Simulation summary

When YAlO3 (space group Pnma) is calculated with PBEsol, the relative energy E_rel (reference: R32 structure) is -250.5 meV per atom. In the lab, Y3TaO7 (C2221) shows a volume of 13.17 Å³/atom (diffraction). When Y3TaO7 (space group Cmcm) is calculated with PET-OMat-S+D3(BJ) (machine-learned potential), the mean atomic volume is 13.2 Å³/atom. When In2GaAlO6 (space group P-6m2) is calculated with LDA, the enthalpy of formation is -2.32 eV/atom. We ran PBE on SnReS4 (space group P-6m2) (remark: doubtful: it includes the strain energy of another functional's geometry) and found that its enthalpy of formation is -0.08 eV/atom. When Ge3SSeTe (space group Cm) (+2.4% uniaxial strain parallel to [001]) is calculated with PBE, the longest center-to-vertex distance in the S coordination polyhedron is 2.546 angstrom and the average Poisson strain is -0.462 %. When ordered Hf0.5Ti0.5S2 (space group I-4m2) is calculated with PBE, the enthalpy of formation is -1.29 eV/atom. We ran PBEsol on a freestanding sheet of Ti4S4Te3Se (remark: doubtful) and found that its work function Φ is 4.83 eV. Experiment gives Sb (R-3m) a volume of 30.21 Å³/atom (299 K, diffraction). We ran TPSS on Sb (space group P4/mmm) and found that its mean atomic volume is 29.6 Å³/atom. We ran mBJ on yttrium(III) fluoride (YF3) (space group Fm-3m) and found that its electron effective mass is 1.23 m₀. When ordered W0.5Mo0.5Si2 (space group P2) is calculated with SevenNet-0 (machine-learned potential), the enthalpy of formation is -0.45 eV/atom. We ran MACE-MPA-0+D3(BJ) (machine-learned potential) on anatase hafnium(IV) oxide ((001) biaxial strain, ε = +1%) and found that its energy relative to the unstrained structure is 2.269 meV per atom and its average of the two in-plane principal stresses (tension taken as positive) is 2.598 GPa. When Ag3AsSe4 (space group I-42m) is calculated with vdW-DF-C09, the mean atomic volume is 26.5 Å³/atom. When Na2Be2O3 (space group P2_1/c) is calculated with r2SCAN, the mean atomic volume is 8.9 Å³/atom. We ran PBE+D3(BJ) on In2GaSe2S (space group Cm) ((100) biaxial strain, ε = +2.4%) and found that its length of lattice vector a is 19.63 angstrom, its lattice constant b is 3.977 angstrom, its cell parameter along the c axis is 9.543 angstrom, its D_calc is 4.914 g/cm^3, its average nearest-neighbor distance is 2.534 angstrom and its shortest In nearest-neighbour distance is 2.542 angstrom. We ran PBEsol on a freestanding sheet of NbSnSe4 (in the VSnSe4 lattice) and found that its work function Φ is 5.16 eV. We ran PBEsol on YMnCo (space group Imma) ((001) biaxial strain, ε = +2%) and found that its length of lattice vector a is 5.167 angstrom, its lattice constant b is 5.302 angstrom, its cell parameter along the c axis is 6.780 angstrom, its D_calc is 7.250 g/cm^3, its average nearest-neighbor distance is 2.619 angstrom and its shortest Co nearest-neighbour distance is 2.510 angstrom.